Simulation summary

1. hexagonal O3PdRa in P63mc, #186: HISS calculated width of the largest electronic gap close to EF 3.982 eV, calculated energy separation between the highest filled and lowest empty states 3.982 eV
2. tetragonal AgLaOSe in P4/nmm, #129, Ca substituting for Ag (Ca_Ag), 1-in-8 replacement: hybrid DFT (HSE06) calculated width of the largest electronic gap close to EF 2.110 eV, calculated energy separation between the highest filled and lowest empty states 0.000 eV
3. monoclinic C2Co3O10Se2 in C2/m, #12, Ir substituting for Co (Ir_Co) (site 1 of 2), 1-in-6 replacement: hybrid DFT (HSE06) calculated width of the largest electronic gap close to EF 1.820 eV, calculated energy separation between the highest filled and lowest empty states 0.557 eV, total spin moment ms of the cell 14 μB, maximum site-projected spin moment 2.715 μB
4. trigonal BaMnO6Pt in P312, #149, neutral Ba vacancy defect (Vac_Ba), cell size N_atoms = 54: HISS (remark: doubtful) calculated width of the largest electronic gap close to EF 0.960 eV, total spin moment ms of the cell 4 μB, maximum site-projected spin moment 2.714 μB
5. rhombohedral Ba6Ni5O15 in R32, #155, Y substituting for Ba (Y_Ba) (8-fold site), 1-in-6 replacement: DFT (r2SCAN) calculated width of the largest electronic gap close to EF 0.780 eV, calculated energy separation between the highest filled and lowest empty states 0.780 eV
6. triclinic As4Ga7Sb3 in P1, #1: hybrid DFT (HSE06) calculated width of the largest electronic gap close to EF 0.607 eV, calculated energy separation between the highest filled and lowest empty states 0.607 eV
7. tetragonal HgRb2SnTe4 in I-42m, #121, Ca substituting for Rb (Ca_Rb), 1-in-8 replacement: DFT (PBEsol) calculated width of the largest electronic gap close to EF 0.221 eV, calculated energy separation between the highest filled and lowest empty states 0.000 eV
8. orthorhombic CNNaS in Pnma, #62, Cl substituting for S (Cl_S), 1-in-8 replacement: hybrid DFT (HSE06) calculated width of the largest electronic gap close to EF 2.858 eV, calculated energy separation between the highest filled and lowest empty states 2.540 eV, total spin moment ms of the cell 1 μB, maximum site-projected spin moment 0.355 μB
9. trigonal BaBi2O6 in P-31m, #162, P substituting for O (P_O), 1-in-18 replacement: DFT (PBEsol) calculated width of the largest electronic gap close to EF 0.452 eV, calculated energy separation between the highest filled and lowest empty states 0.000 eV [experimental value: undoped BaBi2O6 (P-31m): band gap 2.6 eV (powder, 295 K, diffuse reflectance)]
10. trigonal Bi2S2Sb4Te7 in P3m1, #156: HSE12s calculated width of the largest electronic gap close to EF 0.386 eV, calculated energy separation between the highest filled and lowest empty states 0.386 eV
11. Sn3S3Se2Te in P1, I substituting for Te, 1 in 4: HSE06+D3(BJ) calculated width of the largest electronic gap close to EF 0.707 eV, calculated energy separation between the highest filled and lowest empty states 0.000 eV
12. M-yttrium tantalate: vdW-DF-cx calculated width of the largest electronic gap close to EF 4.045 eV, calculated energy separation between the highest filled and lowest empty states 4.045 eV [experimental value: band gap 5.0 eV (transmittance)]
13. KAsSeO6 in P312, neutral K interstitial, 27-atom cell: DFT (r2SCAN) calculated width of the largest electronic gap close to EF 3.231 eV, calculated energy separation between the highest filled and lowest empty states 0.000 eV
14. rhombohedral ordered PbSe0.625Te0.375 in R-3m, #166, neutral Se vacancy defect (Vac_Se) (site 3 of 3), cell size N_atoms = 48: hybrid DFT (HSE06) calculated width of the largest electronic gap close to EF 0.469 eV, calculated energy separation between the highest filled and lowest empty states 0.427 eV
15. BaAg2TiF8 in P2/m: hybrid DFT (HSE06) calculated width of the largest electronic gap close to EF 4.120 eV, calculated energy separation between the highest filled and lowest empty states 4.120 eV
16. monoclinic GaInN3Sc in C2, #5, neutral Sc-on-In antisite defect (Sc_In) (site 1 of 2), cell size N_atoms = 36: hybrid DFT (HSE06) calculated width of the largest electronic gap close to EF 3.118 eV, calculated energy separation between the highest filled and lowest empty states 3.118 eV